First-principles data

| crystal | symmetry | system | method | remark | calculated smallest direct gap [eV] | measured |
|---|---|---|---|---|---|---|
| Lu₂S₂Te | P-3m1, no. 164 | - | DFT-LDA | - | 1.888 | - |
| Mg5ZnO6 | Amm2 | - | PBEsol+D3(BJ) | - | 2.983 | - |
| Hf₃Si₅C₈ | P3m1, no. 156 | on the lattice of Ti3Si5C8 | rev-vdW-DF2 | - | 0.571 | - |
| CsH₂I | Pmmn, no. 59 | - | BEEF-vdW | doubtful: it relaxed to a cell whose proportions differ from the given one's by over 8% | 4.435 | - |
| Na₂SrGeBr₆ | R3, no. 146 | - | HSE | - | 4.550 | - |
| Cd2HgZnTe4 | Pmm2 | - | B1WC | - | 1.216 | - |
| MgCd₃Te₄ | P3m1, no. 156 | +2% uniaxial strain along [1-100] | RS-DDH | - | 1.837 | - |
| half-Heusler TaFeSb | F-43m, no. 216 | - | HSE | - | 2.425 | - |
| Y₃CuSnS₇ | P6₃, no. 173 | - | HSE | - | 2.599 | - |
| indium tantalate | Cmmm, no. 65 | +2% uniaxial strain along [100], other dimensions held | DD-RSH-CAM | - | 4.878 | - |
| AlB₂N₃ | Cm, no. 8 | - | HSE | - | 4.644 | - |
| Sn2Pt2S7Te | Cm | - | GGA-PBEsol | - | 0.681 | - |
| Cs4Na2PAs | P-6m2 | - | TM | - | 0.382 | - |
| CsNaPdH₂ | I4mm, no. 107 | +1.5% biaxial strain in the (001) plane | HSE12s | - | 1.620 | - |
| ScGaAlN₃ | I4mm, no. 107 | +4.5% biaxial strain in the (110) plane, other dimensions held | PBE0 | - | 2.852 | - |
| gallium nitride | - | +4.5% shear strain between [11-20] and [1-100] | HSE | - | 3.055 | unstrained GaN (wurtzite, P63mc): band gap = 3.42 eV (300 K) |
| GaAlBP3 | P3m1 | at 8 GPa | DFT-LDA | - | 1.258 | - |
| Sc2GaN3 | I4/mmm | - | r²SCAN | - | 0.905 | - |
| BaScLiSSe₂ | Cmcm, no. 63 | +2% biaxial strain in the (100) plane | evGW0@r2SCAN | - | 3.208 | - |
| MgCdZnO₃ | P3m1, no. 156 | at 15 GPa | PBEsol0 | - | 2.709 | - |
| Ca₂AuN | R-3m, no. 166 | - | r2SCAN0 | - | 2.310 | - |
| barium yttrium tantalate | C2/m, no. 12 | on the lattice of Ba2LaTaO6 | HSE | - | 4.846 | unstrained Ba2YTaO6 (Fm-3m): band gap = 4.6 eV (powder, diffuse reflectance) |
| BaSrHfS₄ | P2₁/m, no. 11 | - | DSH | - | 4.232 | - |
| InGa2BP4 | R3m | +1% biaxial strain in the (0001) plane, other dimensions held | evGW0@r2SCAN | - | 0.925 | - |